[DFT-HSE06] ZrVSe₄ [C2/m]: calculated electronic band gap = 0.00 eV
[r2SCAN+U+rVV10] Mg₅MnI₁₂ [C2/m]: calculated electronic band gap = 3.47 eV
[DFT-HSE06] AgMn(PO₄)₂ [P1̄]: calculated electronic band gap = 0.88 eV
[DFT-r2SCAN] Ca2Pd21Si6 [Fm-3m]: calculated electronic band gap = 0.00 eV
[DFT-HSE06] Ba₆Mg₇F₂₆ [Immm]: calculated electronic band gap = 9.32 eV
[r2SCAN+U] MnTiO₃ [P1̄]: calculated electronic band gap = 2.15 eV
[DFT-HSE06] Sr₂ZnRhO₆ [R3̄]: calculated electronic band gap = 1.17 eV
[DFT-r2SCAN] Sc₃AuIn₂ [P4/mmm]: calculated electronic band gap = 0.00 eV
[r2SCAN+rVV10] RbEuAsS₃ [P2₁/c]: calculated electronic band gap = 0.46 eV [experiment: band gap = 2.0 eV]
[DFT-HSE06] KFeAs₂O₇ [P1̄]: calculated electronic band gap = 4.16 eV
[DFT-HSE06] Rb₆Cl₅F [C2/m]: calculated electronic band gap = 6.31 eV
[DFT-HSE06] CeMn₂GaO₆ [R3]: calculated electronic band gap = 0.98 eV
[DFT-HSE06] FrRa₂Ni₂F₉ [R3m]: calculated electronic band gap = 6.29 eV
[DFT-HSE06] NdUH₂Br₄ [P6̄m2] (remark: 4f levels left out): calculated electronic band gap = 2.22 eV
[DFT-HSE06] Na2YPuS4 [P2/m]: calculated electronic band gap = 2.03 eV
[DFT-HSE06] monoclinic Nd₂Ti₂O₇ [P2₁] (remark: 4f levels left out): calculated electronic band gap = 4.55 eV
[DFT-r2SCAN] Na₂Al₂As₃ [P2₁/c]: calculated electronic band gap = 1.51 eV
[DFT-HSE06] Sc₆Se₅ [C2/m]: calculated electronic band gap = 0.00 eV
[DFT-HSE06] MoFe₂Ge₃ [Pmc2₁]: calculated electronic band gap = 0.00 eV
[DFT-r2SCAN] YZr₅Zn₆ [Immm]: calculated electronic band gap = 0.00 eV
[DFT-r2SCAN] Li₆U₂ZrN₆ [P3̄1m]: calculated electronic band gap = 0.00 eV
[DFT-r2SCAN] La3Cu4Ge4 [Immm]: calculated electronic band gap = 0.00 eV
[DFT-HSE06] Th(SO₄)(TeO₃) [P2₁/c]: calculated electronic band gap = 5.90 eV
[r2SCAN+rVV10] Cs₂BaCdCl₆ [Fm3̄m]: calculated electronic band gap = 5.06 eV
[r2SCAN+rVV10] Tl₂UPu₂Se₆ [C2/m]: calculated electronic band gap = 0.28 eV
[DFT-HSE06] SnNb₃O₆ [P6₃/mcm]: calculated electronic band gap = 0.00 eV
[DFT-HSE06] AlRhCl6 [C2]: calculated electronic band gap = 3.47 eV
[DFT-r2SCAN] CuMn4InSe8 [F-43m]: calculated electronic band gap = 0.00 eV
[DFT-HSE06] C₇H₄FeN₃O₂S₂ [P1̄]: calculated electronic band gap = 3.26 eV
[DFT-HSE06] Ba₄Se₃ [R3̄m]: calculated electronic band gap = 0.00 eV
[r2SCAN+rVV10] CaSn2Sb [P4/mmm]: calculated electronic band gap = 0.00 eV
[r2SCAN+rVV10] C₁₄H₁₂CdO₇ [Ima2]: calculated electronic band gap = 3.51 eV